Compound, Space group, System, Functional, Result, lab value
tantalum vanadium carbide TaVC, "P3m1, #156", -, PBEsol, ΔEf -0.54 eV per atom, -
strontium magnesium nitride SrMg2N2, "P-3m1, #164", -, AFQMC on cohesion (against r²SCAN), ΔE_coh (AFQMC − DFT) -0.06 eV per atom, -
Gd3As2Te, C2/m, -, r2SCAN, crystallographic density Dx 7.68 g/cm³; energy relative to competing phases 13 meV atom⁻¹; E_coh per atom 5.08 eV per atom; Fermi-level density of states 0.37 per eV per atom, -
copper manganese chloride CuMnCl3, "R-3, #148", -, r²SCAN+U, atomic volume 21.9 Å³/atom, -
sodium mercury antimonide NaHgSb, "P63mc, #186", (11-20) surface plane, r2SCAN, surface formation energy 0.39 J m-2, -
Janus SnSeS, "P3m1, #156", (11-20) surface plane, r²SCAN+rVV10, surface formation energy 0.60 J m-2, -
Be2TeSe, R3m, -, HSE06, calculated smallest direct gap 3.21 eV, -
yttrium iron aluminum silicide Y3FeAl3Si2, "P-62m, #189", -, "PBEsol, Reuss's bound at 300 K", Reuss-averaged bulk modulus at 300 K (PBEsol) 94.7 GPa, -
tetragonal Mo5Si3, "I4/mcm, #140", -, "a learned potential, Reuss's bound at 300 K, on a structure that the potential relaxed and DFT didn't", Reuss bulk modulus at 300 K from a machine-learning interatomic potential 241.1 GPa, "bulk modulus = 242 GPa (single crystal, average of single-crystal elastic constants)"
intermetallic MnIr2, "Cmcm, #63", -, r2SCAN, highest magnetic moment on any atom 3.34 μB; saturation magnetic polarisation Js 0.00 T; unsigned degree of spin polarisation at EF 0.00 %; magnetic energy difference ΔE = E_other − EFM (lowest-energy other order) -221 meV per magnetic atom, -
YScO3, Ibca, -, r2SCAN, ΔEf -3.83 eV per atom, -
SrH(OH), "P4/nmm, #129", -, r2SCAN, K0 57 GPa, -
GaIr2O6, P321, -, r2SCAN, modulus of elasticity in shear 114 GPa; E 297 GPa, -
manganese germanide Mn3Ge5, "P-4n2, #118", -, r2SCAN, atomic volume 15.1 Å³/atom, -
phenacite (Be2SiO4), -, -, HSE06, calculated smallest direct gap 7.98 eV, "band gap = 8.5 eV (single crystal, 300 K, estimate from VUV reflection and luminescence excitation spectra)"
intermetallic Pt3In4, "R-3m, #166", -, r2SCAN, net magnetization 0.00 μB/atom, -
thallium holmium sulfide Tl3HoS3, "P21/m, #11", -, r²SCAN+rVV10, crystallographic density Dx 7.39 g/cm³; energy relative to competing phases -8 meV atom⁻¹, -
Li2VF6, P42/mnm, -, HSE06, calculated band gap Eg 3.46 eV, -
CdAs2O6, "P-31m, #162", (10-12) surface plane, r2SCAN, VBM depth below vacuum 7.63 eV, -
vanadium boride V5B6, "Cmmm, #65", -, r2SCAN, crystallographic density Dx 5.59 g/cm³; energy relative to competing phases 0 meV atom⁻¹; E_coh per atom 6.39 eV per atom; Fermi-level density of states 0.34 per eV per atom, -
actinium gallium oxide AcGaO3, "Pm-3m, #221", -, r2SCAN, ε_elec from r2SCAN 4.49, -
SnP2S6, R3, -, HSE06, calculated smallest direct gap 2.37 eV, -
bismuth thorium nitride BiTh2N2, "I4/mmm, #139", -, r2SCAN, modulus of elasticity in shear 38 GPa; E 96 GPa, -
lithium niobium chloride LiNb6Cl19, "Pmma, #51", -, r²SCAN+rVV10, modulus of elasticity in shear 13 GPa; E 34 GPa, -
intermetallic VPt4, "I4/m, #87", (231) surface plane, r2SCAN, surface formation energy 1.98 J m-2, -
Ba(SH)2, "P-3m1, #164", -, "diffusion Monte Carlo on cohesion (with LDA's fixed nodes, against r²SCAN+rVV10)", diffusion Monte Carlo correction to the cohesive energy -0.11 eV per atom, -
Ruddlesden–Popper Ba3Zr2O7, -, -, G0W0 from r²SCAN (with r²SCAN's spin-orbit coupling added), "calculated lowest direct energy gap at the G0W0 level including spin–orbit interaction 5.39 eV; calculated ΔEg (direct minus fundamental, SOC-corrected G0W0) 0.20 eV", -
YAlCO, "R-3m, #166", -, r2SCAN, calculated band gap Eg 0.82 eV, -
lead tin telluride PbSn3Te4, "Pm-3m, #221", -, r²SCAN+rVV10, net magnetization 0.00 μB/atom, -
Al2IrO6, Pnnm, (101) surface, r2SCAN, surface formation energy 0.83 J m-2, -
intermetallic Zr2MnFe3, "P63/mmc, #194", -, r2SCAN, theoretical limit of the maximum energy product (self-consistent r2SCAN) 173 kJ/m³; μ_0M (r2SCAN) 0.93 T, -
Ge5Se4S, "C2/m, #12", -, HSE06, calculated band gap Eg 0.09 eV, -